Calculated properties

WNi7 in Fm-3m, +2.4% uniaxial strain parallel to [111]
functional: MEAM (force field)
atomic volume: 11.6 Å³/atom

Mg2Zn4Se5Te in Cm, +2% biaxial strain parallel to (100)
functional: DFT-r2SCAN
atomic volume: 25.5 Å³/atom

MgRuCuZn in Pmmm, +2.4% biaxial strain parallel to (001)
functional: DFT-PBEsol
atomic volume: 13.9 Å³/atom

Ni2B in I4/mcm, +0.5% uniaxial strain parallel to [001]
functional: DFT-r2SCAN
atomic volume: 8.6 Å³/atom
experiment: unstrained Ni2B (I4/mcm): volume = 8.82 Å³/atom (diffraction)